In the lab, Ni2Fe (alloy, Fm-3m) shows a saturation moment per atom of 1.444 μB (2 K, SQUID). Within DFT (r2SCAN), Ni<sub>2</sub>Fe [Cmcm] is found to have a μ_0M_s of 1.56 T and an electron spin polarisation at ε<sub>F</sub> of -55 %.